At the r2SCAN level, cubic perovskite caesium magnesium fluoride (on the lattice of RbMgF3) shows a calculated VBM–CBM gap of 8.71 eV.

At the r2SCAN level, MgSnSb₂ (space group R3m) shows a DOS within ~0.2 eV of E_F of 0.105 states/eV per atom.

At the PBE level, tetragonal zirconium oxide (remark: doubtful) shows a volume of 11.4 A^3/atom. In experiments on it, the volume is 11.13 Å³/atom (diffraction).

According to PBE, a freestanding sheet of HfSnSe₄ (-1% uniaxial strain along a shortest lattice vector) has a DOS within ~0.2 eV of E_F of 0.191 states/eV per atom and a uniaxial stress (tension positive) of -0.631 N/m.

At the PBEsol level, TiVO₄ (space group Pc) (+3% biaxial strain in the (010) plane, other dimensions held) shows a mean nearest-neighbour (NN) spacing of 1.842 angstrom, a distance from titanium to the closest atom in its first coordination shell of 1.823 angstrom and a longest center-to-vertex distance in the Ti coordination polyhedron of 2.279 angstrom.

At the PBE level, CaBe₂CS (space group P3m1) (+1.2% biaxial strain in the (0001) plane) shows a lattice parameter a of 3.473 angstrom, a c of 6.320 angstrom, a density ρ of 2.570 g/cc, a mean nearest-neighbour (NN) spacing of 2.042 angstrom, a distance from calcium to the closest atom in its first coordination shell of 2.496 angstrom and a longest center-to-vertex distance in the Ca coordination polyhedron of 2.946 angstrom.

According to MACE-MPA-0 (machine-learned potential), ordered Si₀.₅Ge₀.₅ (space group P6₃/mmc) has an isotropic shear modulus μ (Hill approximation) of 21.51 GPa, a Young's modulus (Voigt–Reuss–Hill average) of 59.01 GPa, a ΔE relative to P3̄m1 of 329.3 meV per atom, a polycrystalline Poisson's ratio ν (Hill average) of 0.372, a longitudinal sound speed in the polycrystalline material of 4.810 km/s and an aggregate shear-wave velocity V_S of 2.174 km/s.

According to PBE, MoWSe6 (space group P4mm) has a lowest Γ-point phonon frequency excluding acoustic modes (imaginary reported as negative) of -85.97 cm⁻¹.

At the r2SCAN level, ordered YTa₀.₅Nb₀.₅O₄ (space group C2) (-3% uniaxial strain along [010]) shows a strain-induced change in total energy of 7.579 meV per atom and a uniaxial stress σ (positive in tension) of -6.545 GPa.

According to LDA, a freestanding sheet of CdBr₂ (cadmium dibromide) has a calculated VBM–CBM gap of 2.99 eV.

At the LDA level, SbNbO4 (space group Pna21) (+1% biaxial strain in the (001) plane) shows a calculated VBM–CBM gap of 2.65 eV. In experiments on unstrained SbNbO4 (Pna21), the band gap is 3.1 eV (powder).

According to PBEsol, Cu2GeTe3 (space group Imm2) (+2% biaxial strain in the (100) plane, other dimensions held) has a DOS within ~0.2 eV of E_F of 0.199 states/eV per atom, a strain-induced change in total energy of 7.710 meV per atom and an average in-plane stress (σ_xx + σ_yy)/2 (tensile > 0) of 2.344 GPa.